{"compound": "NbPt5Al", "space_group": "P4/mmm", "method": "r²SCAN", "volume [Å³ per atom]": 15.8}
{"compound": "MgPd12Bi3", "space_group": "P4/mmm", "method": "r²SCAN", "volume [Å³ per atom]": 16.7}
{"compound": "Mn3Zn", "space_group": "P4/mmm", "method": "r²SCAN", "volume [Å³ per atom]": 14.5}
{"compound": "zinc metaarsenite", "space_group": "P42/mbc", "experimental value": "ZnAs2O4 (P21/c): volume 14.33 Å³/atom (diffraction)", "method": "r²SCAN", "volume [Å³ per atom]": 14.3}
{"compound": "La6SbAs2S3", "space_group": "C2/m", "method": "r2SCAN+rVV10", "volume [Å³ per atom]": 28.2}
{"compound": "YScNi2Al", "space_group": "Imm2", "method": "r²SCAN", "volume [Å³ per atom]": 17.4}
{"compound": "CsNa2CuO2", "space_group": "Pnnm", "method": "r²SCAN", "volume [Å³ per atom]": 18.9}
{"compound": "Ba8AuBi5", "space_group": "I-4", "method": "r2SCAN+rVV10", "volume [Å³ per atom]": 41.8}
{"compound": "YAu3", "space_group": "Fm-3m", "method": "r²SCAN", "volume [Å³ per atom]": 20.1}
{"compound": "MgCd(AsO4)F", "space_group": "C2/c", "method": "r²SCAN", "volume [Å³ per atom]": 11.9}
{"compound": "Ni3Pd4", "space_group": "C2/m", "method": "r²SCAN", "volume [Å³ per atom]": 13.3}
{"compound": "Ca2Pt2In3Sn", "space_group": "Cm", "method": "r²SCAN", "volume [Å³ per atom]": 22.6}
{"compound": "Eu2AgSi3", "space_group": "Fddd", "experimental value": "volume 22.85 Å³/atom (diffraction)", "method": "r²SCAN", "volume [Å³ per atom]": 22.2}
{"compound": "AgBiO(SeO4)", "space_group": "C2/c", "method": "r²SCAN", "volume [Å³ per atom]": 16.6}
{"compound": "MnNi5Pt6", "space_group": "Cmmm", "method": "r²SCAN", "volume [Å³ per atom]": 13.4}
{"compound": "Y6Si2Te3S", "space_group": "C2/m", "method": "r2SCAN+rVV10", "volume [Å³ per atom]": 26.4}